First-principles data

Hf5Al2C3 (space group R-3m) by SevenNet-l3i5 (machine-learned potential) => V/N 16.0 Å³ per atom
HgSO₄ (space group No. 216), pressurized to 4 GPa by DFT-PBEsol => me* 0.46 m0
Li2AuSb (space group F-43m) by SCAN => average DOS within approximately ±0.2 eV of the Fermi level 0.083 states/eV per atom
tantalum hafnium carbide Ta₅Hf₃C₈ (space group No. 166) by DFT-PBEsol => average DOS within approximately ±0.4 eV of the Fermi level 0.270 states/eV per atom
Ba2In2MnO6 (space group I4/mmm) by DFT-PBEsol => ΔEf -1.91 eV per atom
Bi3InS3Se3 (space group R3m), +1% biaxial strain in the (001) plane by PBE+D3(BJ) => reciprocal of the direction-averaged inverse hole effective mass 0.614 m0, energy relative to the unstrained structure 1.425 meV atom⁻¹, mean biaxial stress (tension positive) 0.898 GPa
lanthanum praseodymium zinc silicide LaPrZn₆Si₄ (space group No. 191) by DFT-PBEsol => spin polarization near EF 47.96 %, largest on-site spin moment 2.077 Bohr magnetons
tin molybdenum selenide SnMoSe₄ (space group No. 187), (0001)-plane biaxial strain: +2.25% by rev-vdW-DF2 => V/N 23.5 Å³ per atom
CoCuSn2 (space group P-3m1), -0.5% biaxial strain in the (11-20) plane by DFT (r2SCAN) => V/N 17.5 Å³ per atom
Na₂YTe₂F (space group No. 65) by WC => bulk modulus 38 GPa
HfSSe, sheet, +2.4% biaxial strain in its plane by PW91 => softest optical mode frequency at q = 0 (negative if unstable) 98.58 cm-1
Cr₂SeTe (space group No. 164) by DFT-PBE => magnetization M 1.94 Bohr magnetons per atom
tin lead silicide Sn₂PbSi (space group No. 11) by DFT (LDA) => average DOS within approximately ±0.2 eV of the Fermi level 0.055 states/eV per atom
ZnGeN2 (space group R3m), at 12 GPa by PW91 (remark: without LO-TO splitting) => top zone-centre optical mode 800 cm-1 [measured: ZnGeN2 (Pna21) at ambient pressure: highest zone-centre phonon 785.9 cm⁻¹ (single crystal, polarized micro-Raman)]
Ni-Pd compound NiPd (space group No. 164) by DFT-PBE (remark: doubtful: it includes the strain energy of another functional's geometry) => ΔEf 0.10 eV per atom
rhombohedral Sb, pressurized to 1.5 GPa by DFT-PBE => V/N 30.5 Å³ per atom [measured: Sb (R-3m) at ambient pressure: volume 29.96 Å³/atom (4 K, diffraction)]
NbSnS₂Se₂ (space group No. 8) by PBE+D3(BJ) => ΔEf -0.54 eV per atom
Pd-Ag-Au-Sn compound PdAg₃Au₂Sn₂ (space group No. 6) by PET-OMat-S (machine-learned potential) => bulk modulus 89 GPa
Al₅BN₆ (space group No. 156), pressurized to 5 GPa by DFT-PBEsol => me* 0.37 m0
tantalum tungsten molybdenum sulfide TaWMoS₆, freestanding sheet, +1.2% equibiaxial in-plane strain by PET-OMAD-S (machine-learned potential) => softest optical mode frequency at q = 0 (negative if unstable) 89.11 cm-1
Y₂ZnP₂Br₂ (space group No. 160) by AM05 (remark: doubtful: it includes the strain energy of another functional's geometry) => ΔEf -1.09 eV per atom
LaBi₂O₄Cl (space group No. 123), applied [110]–[001] shear of +1.5% by DFT (r2SCAN) => reciprocal of the direction-averaged inverse hole effective mass 1.045 m0, energy relative to the unstrained structure 0.162 meV atom⁻¹, tangential stress 0.198 GPa
Fe-Co-Pd compound Fe₂CoPd (space group No. 123) by EAM (force field) => Voigt–Reuss–Hill shear modulus 38.36 GPa, Hill-averaged Young's modulus 106.4 GPa, elastic stiffness constant C11 223.8 GPa, elastic stiffness constant C12 127.2 GPa, elastic stiffness constant C13 158.8 GPa, elastic stiffness constant C33 152.0 GPa
TaWSi4 (space group Cmmm), on the lattice of VWSi4 by DFT (r2SCAN) => calculated electronic band gap 0.00 eV
hafnium zirconium oxide HfZrO₄ (space group No. 7) by SevenNet-0 (machine-learned potential) => V/N 11.9 Å³ per atom
lead mercury sulfide PbHgS₂ (space group No. 166), pressurized to 6 GPa by PET-OMAD-S (machine-learned potential) => softest optical mode frequency at q = 0 (negative if unstable) 69.93 cm-1
Fe₃AsO₇ (space group No. 160), ferromagnetic by DFT-PBE => V/N 12.8 Å³ per atom
Li-In compound LiIn₃ (space group No. 221) by DFT-PBE => Voigt–Reuss–Hill shear modulus 10.13 GPa, Hill-averaged Young's modulus 27.55 GPa, elastic stiffness constant C11 47.39 GPa, elastic stiffness constant C12 25.56 GPa, elastic stiffness constant C44 9.64 GPa, ν (Hill average) 0.360
magnesium zinc oxide MgZnO₂ (space group No. 156) by DFT (LDA) => ΔEf -2.17 eV per atom
L10 FePd, pressurized to 10 GPa by DFT-PBE => magnetization M 1.63 Bohr magnetons per atom [measured: Fe0.5Pd0.5 (alloy, Fm-3m) at ambient pressure: saturation moment per atom 1.586 μB]
Ca2ZrHfO6 (space group Fm-3m) by DFT-PBE => reciprocal of the direction-averaged inverse hole effective mass 1.253 m0
SrPbTi2O6 (space group Pmm2) by DFT-PBE => a-axis length 3.821 Å, cell length b 7.679 Å, lattice constant c 4.722 Å, D_calc 5.831 g/cc, average nearest-neighbor distance 1.997 Å